DFT-PBEsol gives La3LuSe4F4 (Imm2) an electron band mass of 3.80 m_0.
DFT-r2SCAN predicts that Nb4B2SnO (P-6m2) has an electronic density of states near the Fermi level (within about 0.2 eV) of 0.423 states/eV per atom.
MACE-MPA-0 (machine-learned potential) predicts that CdSc3O (Pm-3m) has an enthalpy of formation of -1.5 eV/atom.
DFT-PBEsol predicts that TaPt2Cu (I4/mmm) has a single-crystal elastic constant C13 of 204.6 GPa, a single-crystal elastic constant C33 of 415.6 GPa, a single-crystal elastic constant C44 of 118.7 GPa, an orientationally averaged unscreened plasma frequency of 2.978 eV, an in-plane Drude plasma frequency of 2.814 eV and an ω_p ∥ c of 3.283 eV.
DFT-r2SCAN predicts that VTe2 (P-6m2) (+2% biaxial strain in the (0001) plane) has a magnetization M of 0.3 Bohr magnetons per atom.
DFT-HSE06 predicts that PtCu5 (P-62m) has an electronic density of states near the Fermi level (within about 0.2 eV) of 0.296 states/eV per atom.
Measurements on unstrained Pt (Fm-3m) find a plasma energy of 5.15 eV (Drude fit by eye to infrared optical constants) and a plasma energy of 6.6 eV (300 K, infrared Drude fit). Measurements on unstrained Pt (fcc, Fm-3m) find a plasma energy of 5.15 eV (optical). MGGAC predicts that Pt (+2.25% biaxial strain in the (111) plane) has an electronic density of states near the Fermi level (within about 0.2 eV) of 1.554 states/eV per atom, an avg. Fermi velocity v_F of 4.438 10⁵ m/s, an orientationally averaged unscreened plasma frequency of 8.704 eV, an in-plane Drude plasma frequency of 8.267 eV, an ω_p ∥ c of 9.517 eV and a direction-averaged ρλ of 4.041 10⁻¹⁶ Ω m².
HSE03 gives Tl2BaPtO4 (I-4m2) a V/N of 18 A^3/atom.